Computed values

Q: What does G₀W₀@r²SCAN give for YAH (yttrium orthoaluminate) (on the r2SCAN structure)?
A: The calculated energy band gap is 6.19 eV.

Q: What does r²SCANh give for CdDyCsSe3 (space group Cmcm) (on the r2SCAN+rVV10 structure) (remark: 4f levels left out)?
A: The calculated energy band gap is 3.22 eV.
Experimentally, CdDyCsSe3 (Cmcm) has a band gap of 2.51 eV (single crystal, (001) face).

Q: What does r²SCAN+D4 give for K2S (space group Fm-3m)?
A: The calculated minimum direct band gap is 2.98 eV.

Task: estimate the PBE0 result for EuKPSe4 (space group P21/m).
Answer: magnetization M 1.00 Bohr magnetons per atom

Q: What does revPBE+D3 give for fluorite-type mercury(II) fluoride?
A: The lattice constant a is 5.641 Å.
When HgF2 (Fm-3m) is measured, a = 5.537 Å.

Task: estimate the evGW0 result for rock-salt rubidium fluoride (on the r2SCAN structure).
Answer: calculated minimum direct band gap 10.52 eV
In experiments on it, the band gap is 10.35 eV (NaCl structure).

Task: estimate the r²SCAN result for thiospinel zinc thiochromite.
Answer: E_form -1.08 eV atom⁻¹

Q: What does r²SCAN+D4 give for TiCu2Rb2S4 (space group P42/mcm)?
A: The lattice constant a is 5.566 Å and the c-axis length is 13.207 Å.
Experiment gives it a = 5.605, c = 13.154 Å (153 K, diffraction).

Task: estimate the B3LYP result for α-CsCl (space group Pm-3m).
Answer: ωTO(Γ) 69.8 cm-1
As measured, it has a zone-centre TO phonon of 99 cm⁻¹ (infrared reflectivity oscillator fit).

Task: estimate the HSE06 with spin-orbit coupling result for Cs5P5Se12 (space group P-4) (on the r2SCAN+rVV10 structure).
Answer: calculated minimum direct band gap 2.37 eV
Experiment gives it an optical gap of 2.17 eV (approximate absorption edge).

Q: What does HSEsol give for manganese tetraboride (space group P21/c)?
A: The Mn spin magnetic moment ms is 0.84 μ_B.

Task: estimate the GGA-PBE result for Cr3B4 (space group Immm).
Answer: magnetization M 0.00 Bohr magnetons per atom

Task: estimate the r²SCAN result for niobium tin carbide MAX phase (space group P63/mmc).
Answer: volume per atom 15.9 Å³/atom

Task: estimate the PBE0 result for MnCu6La4S10 (space group P-1) (remark: in its own antiferromagnetic order).
Answer: magnetization M 0.00 Bohr magnetons per atom

Task: estimate the r²SCAN+D3 result for A15 PbNb3.
Answer: volume per atom 18.9 Å³/atom
When it is measured, the volume is 18.96 Å³/atom (diffraction).

Q: What does LAK give for monazite-type europium(III) phosphate?
A: The lattice constant a is 6.409 Å, the b is 6.954 Å, the c-axis length is 8.121 Å and the β is 126.40 degrees.
When EuPO4 (P21/c) is measured, b = 6.862 Å (diffraction, on the paper's own axes).

Task: estimate the revPBE+D3 result for GaMnNi2 (space group Fm-3m).
Answer: E_form -0.32 eV atom⁻¹
Measurements on it find a formation enthalpy of -119 kJ/mol (give or take 0.04, by high-temperature direct reaction calorimetry).

Q: What does r²SCAN give for scheelite-type NaIO4 (space group I41/a)?
A: The low-frequency dielectric constant is 8.1.
When it is measured, the static permittivity is 6.3 (scheelite structure, polycrystal, 298 K).

Task: estimate the HSE06+D3 result for CoSb2O6 (space group P42/mnm) (remark: D3 may have made this false).
Answer: calculated energy band gap 2.10 eV
As measured, CoSb2O6 (P42/mnm) has an optical gap of 1.82 eV (powder, UV-visible spectroscopy).

Q: What does LAK give for half-Heusler SnPtHf?
A: The lattice constant a is 6.410 Å.
When it is measured, a = 6.31 Å (diffraction).

Task: estimate the SCAN result for CsCl-type CsBr (space group Pm-3m).
Answer: effective isotropic shear modulus μ 9.71 GPa, Young's modulus (isotropic average) 24.3 GPa, ν_iso 0.251, elastic tensor component C11 31.7 GPa, elastic tensor component C12 8.6 GPa and elastic tensor component C13 8.6 GPa
Experimentally, CsBr (Pm-3m) has a shear modulus of 8.8 GPa (cubic, polycrystal, 293 K), a Young's modulus of 22.4 GPa (polycrystal, 293 K, Hill average computed from single-crystal elastic constants), a Poisson's ratio of 0.26 (cubic, 293 K, polycrystal average from single-crystal data), a C11 of 30.7 GPa and a C12 of 8.4 GPa (single crystal, 293 K, ultrasonic).

Q: What does GGA-PBEsol give for antimony arsenide (space group R3m)?
A: The lattice constant a is 4.061 Å and the c-axis length is 10.523 Å.
Measurements on SbAs (R3m) find a = 4.066, c = 10.889 Å (single crystal, 295 K, single-crystal X-ray diffraction).

Task: estimate the SCAN result for InPS4 (space group I-4).
Answer: volume per atom 24.7 Å³/atom
When it is measured, the volume is 23.87 Å³/atom (diffraction).

Q: What does GGA-PBEsol give for beta-NaFeO2-type zinc germanium nitride?
A: The calculated minimum direct band gap is 1.82 eV.
When ZnGeN2 (Pna21) is measured, the band gap is 3.3 eV (orthorhombic, direct).